DFT results

hybrid DFT (HSE06) gives tetragonal Mg$_{2}$Au$_{2}$Ag (P4/mbm) (remark: doubtful) an average DOS within approximately ±0.4 eV of the Fermi level of 0.251 states/eV per atom.
r2SCAN+rVV10 gives the (010) surface plane of orthorhombic LiSrAs (Pnma) (film thickness 9.0 Å) a surface energy γ of 0.84 J/m².
DFT-PBEsol predicts that the (0001) surface plane of rhombohedral NbCo$_{2}$Ni (R$\bar{3}$m) (film thickness 18.5 Å) has a surface energy γ of 3.09 J/m².
hybrid DFT (HSE06) predicts that As on the Ge site (AsGe) in trigonal CaPtGe (P31m) (1 out of 9) has an average DOS within approximately ±0.4 eV of the Fermi level of 0.341 states/eV per atom.
r2SCAN+D3(BJ)-ATM predicts that a neutral Al vacancy (VAl) (12-fold site) in orthorhombic Ca$_{2}$PdCuAl$_{4}$ (Amm2) (32-atom supercell, elemental reference states) has a formation energy E$_{f}$ of 2.03 eV.
HISS gives the (100) surface plane of tetragonal Cs$_{2}$TlVSe$_{4}$ (I$\bar{4}$2m) (film thickness 12.7 Å) an electron affinity χ of 3.26 eV.
DFT-PBEsol gives monoclinic CaSc$_{2}$Zn$_{9}$ (C2/m) a formation energy from the elements of -0.31 eV per atom.
DFT (r2SCAN) predicts that monoclinic Li$_{3}$TaNb$_{2}$Co$_{3}$Al$_{3}$ (Cc) has a cell volume per atom of 13.4 Å3/atom.
DFT (r2SCAN) gives the (110) surface plane of post-perovskite MgGeO$_{3}$ (Cmcm) (film thickness 10.8 Å) a computed E$_{g}$^dir of 2.718 eV. When bulk MgGeO3 (Pbca) is measured, the optical gap is 5.68 eV (polycrystal, 295 K, diffuse reflectance).
r2SCAN+rVV10 predicts that the (101) surface plane of tetragonal Nb$_{2}$Ni (I4/mcm) (film thickness 11.4 Å) has an average DOS within approximately ±0.2 eV of the Fermi level of 1.069 states/eV per atom.
r2SCAN+SOC gives BaLa2Se3 (P-3m1) an average DOS within approximately ±0.4 eV of the Fermi level of 0.451 states/eV per atom.
optB88-vdW predicts that tetragonal ordered Ta$_{0.75}$Nb$_{0.25}$Ru (I4/mmm) has an average DOS within approximately ±0.4 eV of the Fermi level of 1.048 states/eV per atom.
WC predicts that Mn5Si (P4/mmm) has an average DOS within approximately ±0.2 eV of the Fermi level of 1.081 states/eV per atom, a near-E$_{F}$ spin polarization of 44.98 % and a largest local magnetic moment (spin contribution) of 1.060 μB.
WC predicts that Ba on the La site (BaLa) (16-fold site) in tetragonal La$_{2}$Pd$_{5}$Zn$_{2}$ (P4/mmm) (1 out of 8) has an average DOS within approximately ±0.4 eV of the Fermi level of 0.424 states/eV per atom.
vdW-DF2 predicts that cubic TiMn$_{4}$Al (F$\bar{4}$3m) has an average DOS within approximately ±0.4 eV of the Fermi level of 1.263 states/eV per atom.
PET-OMAD-S (machine-learned potential) predicts that the (110) surface of TiNbRu2 (P4/mmm) (6.5 Å film) has a surface energy γ of 2.38 J/m².